Simulation summary

According to r2SCAN, cobalt gallium aluminum oxide (Co₄GaAlO₇) (P6₃/mmc, no. 194) has a net magnetization of 0.00 Bohr magnetons per atom.
According to PBE+U, strontium iron thallium oxide (Sr₂FeTl₂O₆) (I4/mmm, no. 139) has a net magnetization of 0.00 Bohr magnetons per atom.
According to PBEsol, Na2RuO3 (C2/m) has a net magnetization of 0.33 Bohr magnetons per atom.
At the PBEsol level, HoFe2Sn2 (I4/mmm) (on the lattice of HoRu2Sn2) shows a net magnetization of 1.60 Bohr magnetons per atom.
At the PBE level, titanium nickel arsenide (TiNiAs) (Pnma, no. 62) shows a net magnetization of 0.00 Bohr magnetons per atom.
At the PBE level, Na2NiGeO4 (P-3m1) shows a net magnetization of 0.11 Bohr magnetons per atom.
At the PBE+U level, cadmium manganese zinc sulfide (CdMnZnS₃) (Imm2, no. 44) (biaxial ε_∥ = +1.5%, (001) plane) shows a net magnetization of 0.00 Bohr magnetons per atom.
According to PBE, manganese silver nitride (Mn₃AgN) (P-4m2, no. 115) (biaxial ε_∥ = -1.5%, (001) plane) has a net magnetization of 0.00 Bohr magnetons per atom.
According to r2SCAN, NaMn4AgO8 (Pc) has a net magnetization of 1.00 Bohr magnetons per atom.
According to LDA, the Rh-Pt-Pd-Au compound RhPt₂Pd₂Au₃ (P2/m, no. 10) (remark: doubtful) has a net magnetization of 0.00 Bohr magnetons per atom.
At the PBE level, MnIr3 (Cmcm) (+2% biaxial strain in the (001) plane) shows a net magnetization of 0.00 Bohr magnetons per atom.
At the PBEsol level, B2 CoFe (at 1.5 GPa) shows a net magnetization of 2.25 Bohr magnetons per atom. When CoFe (Pm-3m) at ambient pressure is measured, the saturation moment per atom is 2.4 μB (nearly complete atomic order).
According to r2SCAN, Li₂MnGeO₅ (P4/nmm, no. 129) has a net magnetization of 0.00 Bohr magnetons per atom.
At the LDA level, the Pd-Co compound PdCo₃ (Cmmm, no. 65) shows a net magnetization of 1.38 Bohr magnetons per atom.
According to r2SCAN, the Co-Pd-Ni compound Co₃PdNi₂ (P3m1, no. 156) has a net magnetization of 1.21 Bohr magnetons per atom.
At the PBE level, the Fe-Co-Pd-Ni compound FeCoPdNi (Pmmm, no. 47) (uniaxially strained by -1% along [100]) shows a net magnetization of 1.38 Bohr magnetons per atom. In the lab, unstrained FeCoPdNi (alloy, Fm-3m) shows a saturation moment per atom of 1.453 μB (50 K, isothermal magnetization).
At the rev-vdW-DF2 level, iron nickel bromide (FeNiBr₄) (C2/m, no. 12) (in the unit cell of FeNiCl₄) shows a net magnetization of 1.00 Bohr magnetons per atom.
At the HSE06 level, an atomically thin sheet of FeGaO₂Cl₂ shows a net magnetization of 0.00 Bohr magnetons per atom.
According to SCAN, strontium ruthenium tin oxide (Sr₂RuSnO₆) (C2/m, no. 12) (biaxial ε_∥ = +2%, (100) plane) has a net magnetization of 0.20 Bohr magnetons per atom.
At the PBEsol level, MnCoSn2O6 (R3) (-1.2% biaxial strain in the (0001) plane) shows a net magnetization of 0.19 Bohr magnetons per atom.
At the r2SCAN level, Bi₂MnO₂F₅ (P-1, no. 2) shows a net magnetization of 0.40 Bohr magnetons per atom.
At the PBE level, KTiPCl (R3m, no. 160) (in the unit cell of KTiPBr) shows a net magnetization of 0.25 Bohr magnetons per atom.
At the PBEsol level, niobium vanadium molybdenum oxide (NbV₂MoO₆) (R3, no. 146) (remark: doubtful) shows a net magnetization of 0.19 Bohr magnetons per atom.
According to LDA, MnCoB2 (Pmn21) has a net magnetization of 0.45 Bohr magnetons per atom. Measurements on Co0.5Mn0.5B (alloy, Pnma) find a saturation moment per atom of 0.4245 μB (VSM).